When Fe substituting for Ta in a sheet of TaS2 (1 in 12) is calculated with r²SCAN (remark: doubtful), the work function φ is 5.29 eV.
When a slab model of the (110) surface of sodium bismuthide (ca. 13 Å thick) is calculated with PBEsol+D3(BJ)-ATM, the work function φ is 3.48 eV.
When a two-dimensional crystal of SnCuO$_2$ (space group P4mm) (layer count 1) is calculated with PBE+D3(BJ) (remark: doubtful), the work function φ is 5.06 eV.
When a slab model of the (110) surface of tantalum tetratelluride (ca. 9 Å thick) is calculated with GGA-PBEsol, the work function φ is 4.09 eV.
When a sheet of Hf2VSe6 is calculated with GGA-PBE, the work function φ is 5.51 eV.
When the (010) surface plane of PtPdGeSi (space group Pmc2$_1$) (film 12.3 angstroms in thickness) is calculated with vdW-DF-cx, the work function φ is 4.67 eV.
We ran rev-vdW-DF2 on the (11-20) surface plane of WC-type tantalum nitride (film 5.9 angstroms in thickness) and found that its work function φ is 4.59 eV. As measured, TaN (phase not stated) has a work function of 4.3 eV (film, approximate, gate metal).
We ran HSE on a slab model of the (001) surface of iridium oxide (ca. 10 Å thick) (remark: doubtful: this k-mesh is coarse for a metal) and found that its work function φ is 5.30 eV.
We ran GGA-PBE on a two-dimensional crystal of Hf$_3$SSe$_2$Te$_3$ (remark: doubtful) and found that its work function φ is 4.67 eV.
When the (110) surface plane of rock-salt tin selenide (film 10.5 angstroms in thickness) is calculated with GGA-PBE, the work function φ is 4.01 eV. In experiments on SnSe (Pnma), the work function is 3.9 eV.
When a sheet of NbSnPtS6 (space group Cm) (2 layers) is calculated with PBE+D3(BJ) (remark: doubtful), the work function φ is 5.02 eV.
We ran GGA-PBE on the (100) surface plane of PtCu$_2$ (space group C2/m) (film 7.9 angstroms in thickness) and found that its work function φ is 4.90 eV.
We ran GGA-PBE on the (001) surface of Hf2ZrC3 (space group Immm) (14.9 Å film) and found that its work function φ is 3.63 eV.
When the (001) surface of Co (space group Fm-3m) (14.0 Å film) is calculated with GGA-PBEsol, the work function φ is 4.77 eV. In experiments on Co (fcc, Fm-3m), the work function is 5 eV.
We ran GGA-PBEsol on the (100) surface plane of TiVO$_4$ (space group P-42$_1$m) (film 6.8 angstroms in thickness) and found that its work function φ is 5.36 eV.
When the (10-10) surface plane of stage-1 LiC$_6$ (film 11.2 angstroms in thickness) is calculated with r²SCAN, the work function φ is 5.67 eV.
We ran GGA-PBE on the (101) surface of tetragonal BaFe2As2 (space group I4/mmm) (7.6 Å film) (remark: doubtful) and found that its work function φ is 3.15 eV. Measurements on BaFe2As2 (122-type iron arsenide, I4/mmm) find a work function of 1.8 eV ((001) face, photoemission spectroscopy).
We ran revPBE+D3(BJ) on the (010) surface of BaPI (space group Cc) (10.2 Å film) (remark: doubtful: the cells may differ in a second way, such as a distortion that only some of them made, so their differences needn't come from the stated change) and found that its work function φ is 4.11 eV.
When the (100) surface plane of Mn$_2$FeSn (space group Ama2) (film 6.3 angstroms in thickness) is calculated with GGA-PBEsol, the work function φ is 4.47 eV.
We ran GGA-PBE on the (110) surface of SrPdPtAs2 (space group P4/nmm) (8.9 Å film) and found that its work function φ is 3.89 eV.
We ran GGA-PBEsol on the (100) surface plane of PdNiSi$_2$ (space group Pmn2$_1$) (film 8.5 angstroms in thickness) and found that its work function φ is 4.80 eV.
When the (11-20) surface plane of Co$_2$Pd (space group P-3m1) (film 6.4 angstroms in thickness) is calculated with DFT-LDA, the work function φ is 4.92 eV.
We ran r²SCAN on the (11-20) surface plane of AuCu (space group P-6m2) (film 8.6 angstroms in thickness) and found that its work function φ is 4.82 eV.
When the (11-20) surface plane of TaWN$_2$ (space group P-6m2) (film 8.7 angstroms in thickness) is calculated with r2SCAN+SOC, the work function φ is 4.62 eV.